DFT results

With DFT (PBE), we obtain for Li3Ni2Ga3 [No. 224] a theoretical bandgap energy of 0.0 eV.

With r²SCANh, we obtain for KInTe2 [No. 140] a heat of formation of -0.9 eV atom⁻¹.

Calculations on Cs3AuPb4 [No. 59] with HSE06 hybrid DFT yield a theoretical direct band gap of 1.18 eV.

With PBEsol with spin-orbit coupling, self-consistent, we obtain for Ir2MnAl [No. 166] a magnetic anisotropy constant K (PBEsol, self-consistent) of 9.96 MJ/m³ and a MAE per magnetic atom (PBEsol, self-consistent) of 3.407 meV.

With r2SCAN meta-GGA, we obtain for Cs2O2 [Immm] a magnetic moment per atom of 0.0 Bohr magnetons per atom.

Calculations on LiLaO2 [No. 62] with DFT (PBE) yield a heat of formation of -2.8 eV atom⁻¹.

With r2SCAN meta-GGA, we obtain for Lu3SnC [Pm-3m] a volume of 21 Å³ per atom.

Calculations on MoN [P-6m2] with r2SCAN meta-GGA yield a heat of formation of -0.5 eV atom⁻¹. Experiment gives MoN (phase not stated) a formation enthalpy of -17 kcal/mol.

With r2SCAN meta-GGA, we obtain for TlMnSe2 [No. 164] a D_calc of 7.18 g/cm^3, a cohesive energy of 3.25 eV atom⁻¹ and a total density of states (TDOS) at E_F of 0.31 per eV per atom.

With r2SCAN meta-GGA, we obtain for Na2PbHfF8 [I-4] a heat of formation of -3.4 eV atom⁻¹.

Calculations on Cs4AuI3 [No. 221] with HSE06 hybrid DFT yield a theoretical bandgap energy of 3.8 eV.

Calculations on ZnFeO3 [No. 2] with r2SCAN meta-GGA yield a volume of 10 Å³ per atom.

Calculations on Zr2Fe3Al [No. 166] with r2SCAN meta-GGA yield a D_calc of 6.81 g/cm^3, a formation energy ΔE_cp relative to the most competing phases of 14 meV per atom, a cohesive energy of 5.12 eV atom⁻¹ and a total density of states (TDOS) at E_F of 0.78 per eV per atom.

With r²SCAN+rVV10, we obtain for Cs2RbAuF6 [I4/mmm] a volume of 21 Å³ per atom.

Calculations on RbCuHfS3 [No. 63] with HSE06 hybrid DFT yield a theoretical direct band gap of 1.65 eV. Measurements on it find a band gap of 1.7 eV (powder, diffuse reflectance).

With r²SCAN+rVV10, we obtain for Eu2MgH2O2 [No. 139] a magnetic moment per atom of 2.0 Bohr magnetons per atom.